Formula & Space group & expt. & Method & Result \\
\hline
ordered Rb₁.₅Na₀.₅Pb₂O₃ & R3, no. 146 & - & hybrid DFT (HSE06) & theoretical least direct gap 2.54 eV \\
GaB₂F₇ & Cm, no. 8 & - & hybrid DFT (HSE06) & theoretical least direct gap 6.82 eV \\
WOBr₃ & C2/m, no. 12 & - & hybrid DFT (HSE06) & theoretical least direct gap 1.35 eV \\
CuNa₂BN₂ & P3̄m1, no. 164 & - & hybrid DFT (HSE06) & theoretical least direct gap 2.48 eV; density 2.48 g/cm³ \\
Ba₄N₂ClF & R3̄m, no. 166 & - & hybrid DFT (HSE06) & theoretical least direct gap 1.87 eV \\
SbO2 & Pnna & SbO2 (Pna21): band gap 3.26 eV (powder, UV-vis absorption at room temperature) & hybrid DFT (HSE06) & theoretical least direct gap 3.37 eV \\
ZnLuKSe₃ & Cmcm, no. 63 & - & hybrid DFT (HSE06) & theoretical least direct gap 3.12 eV; density 5.23 g/cm³; energy above competing phases 15 meV/atom \\
InF₃ & R3̄c, no. 167 & band gap 8.2 eV, density 4.39 g/cm³ (hexagonal, 298 K) & hybrid DFT (HSE06) & theoretical least direct gap 6.32 eV; density 4.33 g/cm³; energy above competing phases -892 meV/atom \\
Mn₂SrSb₂ & P3̄m1, no. 164 & - & hybrid DFT (HSE06) & theoretical least direct gap 2.02 eV \\
CaN₆ & Fddd, no. 70 & density 2.2 g/cm³ & hybrid DFT (HSE06) & theoretical least direct gap 4.78 eV; density 2.19 g/cm³; energy above competing phases 131 meV/atom \\
AgTlS & Pnma, no. 62 & - & hybrid DFT (HSE06) & theoretical least direct gap 1.11 eV; density 7.54 g/cm³; energy above competing phases 13 meV/atom \\
VSnNaO₄ & Cmcm, no. 63 & - & hybrid DFT (HSE06) & theoretical least direct gap 2.76 eV \\
GaSbO₃ & R3m, no. 160 & - & hybrid DFT (HSE06) & theoretical least direct gap 4.63 eV \\
SnHgI₂ & P3̄m1, no. 164 & - & r2SCAN+rVV10 & theoretical least direct gap 0.07 eV \\
NbTiInN₄ & Cmc2₁, no. 36 & - & hybrid DFT (HSE06) & theoretical least direct gap 1.57 eV \\
WCaO₄ & P2/c, no. 13 & - & hybrid DFT (HSE06) & theoretical least direct gap 5.10 eV \\
Y₂GeI₂ & R3̄m, no. 166 & - & hybrid DFT (HSE06) & theoretical least direct gap 1.02 eV \\
Ga₄SiS₄ & Pa3̄, no. 205 & - & hybrid DFT (HSE06) & theoretical least direct gap 3.16 eV \\
SrHI & P4/nmm, no. 129 & - & hybrid DFT (HSE06) & theoretical least direct gap 4.46 eV \\
LiBH₄ & I4̄, no. 82 & - & hybrid DFT (HSE06) & theoretical least direct gap 8.37 eV \\
Mo₃Se₂S₄ & Amm2, no. 38 & - & hybrid DFT (HSE06) & theoretical least direct gap 2.05 eV \\
Ga₂ScFeO₆ & R3, no. 146 & - & r2SCAN+U & theoretical least direct gap 3.01 eV \\
PbCsPO₄ & Pnma, no. 62 & - & hybrid DFT (HSE06) & theoretical least direct gap 5.36 eV \\
BiMgO₄B & Pbcn, no. 60 & - & hybrid DFT (HSE06) & theoretical least direct gap 4.23 eV; theoretical band gap with spin-orbit coupling 4.03 eV \\